* ordered In0.5Ga0.5Se, sheet, uniaxial ε = +1% along the shortest lattice translation: PET-OMat-S+D3(BJ) (machine-learned potential) energy difference ΔE with respect to the unstrained lattice 0.530 meV/atom, 2D uniaxial stress σ (positive in tension) 0.520 N/m
* Ag2CoF4 (Pbam): r2SCAN max. atomic spin moment m_s 2.760 μB
* wurtzite MgS (P63mc): PBE0@PBE calculated E_g 5.20 eV
* TaWMo2Se8 (Pmm2), ε_biax = +2.25% in the (010) plane: vdW-DF-cx electronic DOS in a window of about ±0.4 eV centered on the Fermi energy 0.239 states/eV per atom
* RuNi2Ga (Fm-3m): PBEsol electronic DOS in a window of about ±0.2 eV centered on the Fermi energy 1.423 states/eV per atom, avg. Fermi velocity v_F 1.512 10⁵ m/s, degree of spin polarisation around E_F -42.49 %, max. atomic spin moment m_s 0.574 μB
* ordered RuGe0.75Si0.25 (R3), ε_biax = -1.5% in the (0001) plane: PBE energy difference ΔE with respect to the unstrained lattice 8.091 meV/atom, half-trace of the in-plane stress tensor (compression negative) -5.995 GPa
* SnSi5C6 (P3m1), uniaxial [0001] strain of +3%: HSE06@PBE calculated minimum vertical band gap 2.972 eV
* ordered Sn0.5Ge0.5Se (Pmc2_1), ε_biax = +1% in the (001) plane: rev-vdW-DF2 maximum distance from Sn to its first-shell neighbors 2.832 angstrom, relative change in the (001) interplanar spacing -0.439 %
* TlAuSe (P4/mmm), pressurized to 15 GPa: PBEsol electronic DOS in a window of about ±0.2 eV centered on the Fermi energy 0.380 states/eV per atom
* Na6S5O (P31m), -1% biaxial strain in the (0001) plane: BLYP cell volume per atom 23.1 Å3/atom
* Ga2AlAs3 (Imm2), uniaxial [010] strain of +3%: GFN1-xTB (tight binding) energy difference ΔE with respect to the unstrained lattice 4.591 meV/atom, axial stress under uniaxial loading (tensile positive) 2.057 GPa
* ordered Sn0.25Si0.75O2 (C2): rigid-ion Morse (force field) bulk modulus B 10 GPa
* LaYTa2O8 (C2), ε_biax = -1.6% in the (100) plane: PBEsol lattice parameter along the a axis 7.035 angstrom, unit-cell parameter b 10.95 angstrom, lattice parameter c 5.006 angstrom, density 7.908 g/cc, average nearest-neighbor distance 1.976 angstrom, shortest Ta–neighbor distance in the first coordination shell 1.866 angstrom
* cubic GeSe: HSE03 (remark: doubtful: the step to a band edge, which was taken from another method's bands, may not hold here) calculated E_g 0.00 eV; vs measured: GeSe (Pnma): band gap 1.08 eV (powder, optical reflectance)
* ordered ZrGe0.5Si0.5O4 (I-4), uniaxial [110] strain of -2.4%: PW91 energy difference ΔE with respect to the unstrained lattice 5.353 meV/atom, axial stress under uniaxial loading (tensile positive) -6.795 GPa
* PbSnSTe (R3m): PET-OMAD-S (machine-learned potential) bulk modulus B 46 GPa
* BiInBr6, sheet: LDA EA 4.26 eV
* Zr3Si3N8 (R3), +1.6% uniaxial strain along [0001]: PBE cell volume per atom 12.1 Å3/atom
* Cd3SeTe2 (Imm2), shear strain of +3.6% between the [010] and [100] directions: PBE0 calculated minimum vertical band gap 2.081 eV
* Ag5CuIn2 (Pmm2): PW91 electronic DOS in a window of about ±0.2 eV centered on the Fermi energy 0.340 states/eV per atom
* ordered Sc0.5In0.5N (R-3m), uniaxial [0001] strain of -0.8%: PBEsol effective mass of electrons 0.71 m0
* Cs2SnICl5 (I4mm), ε_biax = +1.5% in the (100) plane: PBE effective mass of electrons 0.58 m0
* ordered Hf0.75Zr0.25S0.75Se1.25 (P3m1), ε_biax = +3.6% in the (0001) plane: PET-OMAD-S+D3(BJ) (machine-learned potential) energy difference ΔE with respect to the unstrained lattice 22.45 meV/atom, half-trace of the in-plane stress tensor (compression negative) 4.446 GPa
* ordered SnSSe0.75Te0.25 (P3m1), uniaxial [11-20] strain of -1%: PBE+D3(BJ) mean strain normal to the load axis 0.306 %
* ordered ZrS0.25Se1.5Te0.25 (P3m1), (0001) plane strained biaxially by +1%, remaining dimensions unchanged: PBE+D3(BJ) electronic DOS in a window of about ±0.4 eV centered on the Fermi energy 0.164 states/eV per atom, energy difference ΔE with respect to the unstrained lattice 1.829 meV/atom, half-trace of the in-plane stress tensor (compression negative) 1.173 GPa
* ZnSnO2 (P4mm), pressurized to 2 GPa: PBE+D3(BJ) lattice parameter along the a axis 3.850 angstrom, lattice parameter c 4.184 angstrom, density 5.785 g/cc, average nearest-neighbor distance 2.063 angstrom, shortest O–neighbor distance in the first coordination shell 2.012 angstrom, maximum distance from O to its first-shell neighbors 2.217 angstrom
* ordered NbS1.5Se0.5 (P3m1): LDA electronic DOS in a window of about ±0.2 eV centered on the Fermi energy 0.865 states/eV per atom
* Hf2RuNi (Immm): LDA (remark: doubtful: it includes the strain energy of another functional's geometry) energy per atom referenced to the P4/mmm atomic arrangement 19.16 meV/atom
* Li4Fe3CoO8 (R-3m), uniaxial [0001] strain of +0.5%: PBE calculated E_g 0.00 eV
* rock-salt TiN (Fm-3m), +3% biaxial strain in the (110) plane: LDA cell volume per atom 9.5 Å3/atom; vs measured: unstrained TiN (Fm-3m): volume 9.49 Å³/atom (diffraction)
* ScInSi2O7 (C2): PBEsol cell volume per atom 11.8 Å3/atom
* ordered Ba0.5Sr0.5Hf0.5Zr0.5O3 (P4/nmm), shear strain of +4.5% between the [001] and [110] directions: SevenNet-0 (machine-learned potential) energy difference ΔE with respect to the unstrained lattice 0.209 meV/atom, shear stress component 3.505 GPa